Simulation summary

We ran HSE on HoIr [Pm-3m] (remark: 4f moments left out) and found that its μ_spin(Ir) is 0.29 μB.
When NiSO4·H2O [C2/c] is calculated with r²SCAN, the bulk elastic modulus is 69 GPa. When it is measured, the bulk modulus is 60 GPa (monoclinic kieserite type (alpha), high-pressure crystallography).
We ran vdW-DF3-opt2 on Ba₃ClInS₄ [I4/mcm] and found that its volume is 27.6 Å3/atom. Measurements on it find a volume of 27.93 Å³/atom (296 K, diffraction).
We ran HSE on RuO2 [P42/mnm] and found that its volume is 10.4 Å3/atom. Measurements on it find a volume of 10.46 Å³/atom (diffraction).
When hexagonal Sc3In [P63/mmc] is calculated with rev-vdW-DF2, the lattice parameter along the a axis is 6.354 Å and the lattice parameter c is 5.173 Å. Measurements on Sc3In (P63/mmc) find a = 6.421 Å (Ni3Sn type).
When NaCl-type BrLi is calculated with r²SCAN+rVV10 (remark: without LO-TO splitting), the highest phonon wavenumber at q = 0 (without LO–TO splitting) is 176 cm-1. When BrLi (Fm-3m) is measured, the highest zone-centre phonon is 171 cm⁻¹ (film, 295 K, far-infrared transmission minimum).
When cubic GaMo₄S₈ is calculated with PBE+D3, the formation enthalpy is -0.84 eV/atom.
We ran HSE on green phase BaCuO₅Tm₂ and found that its formation enthalpy is -2.88 eV/atom.
We ran BEEF-vdW on A15 SiV₃ and found that its C33 is 250 GPa, its C44 is 67.8 GPa and its C66 is 67.8 GPa. When SiV3 (Pm-3n) is measured, the C44 is 77.1 GPa (single crystal, 77 K, ultrasonic).
When B₂Ni₃O₆ [Pnnm] is calculated with r²SCANh (remark: in its own antiferromagnetic order), the magnetization M is 0.00 Bohr magnetons per atom.
We ran revPBE on marcasite FeTe₂ [Pnnm] and found that its μ_spin(Fe) is 0.00 μB.
When orthorhombic N₂SiZn is calculated with r²SCAN0, the formation enthalpy is -1.03 eV/atom.
We ran LAK on millerite (NiS) [R3m] and found that its lattice parameter along the a axis is 9.951 Å and its lattice parameter c is 3.218 Å. As measured, it has a = 9.61, c = 3.148 Å (millerite).
We ran RPBE on rock salt SY and found that its bulk elastic modulus is 88 GPa. Experiment gives it a bulk modulus of 93 GPa.
When orthorhombic bixbyite Mn₂O₃ is calculated with vdW-DF3-opt2, the calculated bandgap energy is 0.00 eV. As measured, Mn2O3 (ζ, perovskite, P-1) has a band gap of 0.45 eV (direct).
We ran HSE06+D3 on Na3VB6O13 [P212121] and found that its volume is 10.3 Å3/atom. In the lab, it shows a volume of 10.77 Å³/atom (273 K, diffraction).
When Ba₂NbO₆Tb [I4/m] is calculated with B3LYP, the formation enthalpy is -3.37 eV/atom.
We ran G₀W₀@r²SCAN, plus r²SCAN's shift by spin-orbit coupling on CdCl2 [R-3m] (on the r2SCAN+rVV10 structure) and found that its calculated bandgap energy is 5.93 eV. As measured, it has a band gap of 6.4 eV (single crystal, near-normal-incidence reflectance).
We ran revPBE on Al₂Mg₃O₁₂Si₃ garnet and found that its bulk elastic modulus is 147 GPa. Experiment gives it a bulk modulus of 176.6 GPa (pyrope, adiabatic).
We ran PBE+D3 on enargite-type Cu₃PS₄ and found that its formation enthalpy is -0.29 eV/atom.
We ran r²SCAN on rock salt EuSe [Fm3̄m] and found that its lattice parameter along the a axis is 6.122 Å. Measurements on it find a = 6.19 Å.
When green phase BaCuO₅Y₂ is calculated with r²SCAN, the lattice parameter along the a axis is 12.160 Å, the unit-cell edge length b is 5.661 Å and the lattice parameter c is 7.154 Å. Measurements on it find a = 12.181, b = 5.658, c = 7.132 Å (diffraction, on the paper's own axes).
We ran r²SCAN+D4 on Cu₂InMn [Fm3̄m] and found that its formation enthalpy is -0.05 eV/atom.
We ran B3LYP on AuGeY [P6₃mc] and found that its lattice parameter along the a axis is 4.489 Å and its lattice parameter c is 7.510 Å. In the lab, it shows a = 4.41, c = 7.309 Å (diffraction).
We ran SCAN on CsCl-type ClTl (remark: without LO-TO splitting) and found that its highest phonon wavenumber at q = 0 (without LO–TO splitting) is 48 cm-1. As measured, ClTl (Pm-3m) has a zone-centre TO phonon of 63 cm⁻¹ (infrared reflectivity oscillator fit).
We ran r²SCAN on Au₂Zr [I4/mmm] and found that its μ_spin(Zr) is 0.21 μB.
When N₈Si₅Sr₂ [Pmn2₁] is calculated with revPBE+D3, the formation enthalpy is -1.27 eV/atom.
When perovskite F₃KMg is calculated with optB86b-vdW, the volume is 12.9 Å3/atom. Experimentally, it has a volume of 12.70 Å³/atom (diffraction).
When B2 MgAg [Pm-3m] is calculated with r²SCAN, the binding energy per atom relative to free atoms is 2.51 eV/atom.
We ran r²SCAN with independent particles and HSE06's gap, at long wavelengths on thenardite (Na₂O₄S) (on the r2SCAN structure) and found that its RI is 1.51 and its birefringence is 0.0121. Measurements on Na2O4S (Fddd) find a refractive index of 1.48 (at 589 nm) and a size of the birefringence of 0.015 (thenardite, single crystal, at 589 nm).
When AsCNb₂ MAX phase is calculated with PBE0 (remark: without LO-TO splitting), the highest phonon wavenumber at q = 0 (without LO–TO splitting) is 632 cm-1.
We ran GGA-PBE on scheelite SrWO4 [I41/a] and found that its optical dielectric constant is 3.45.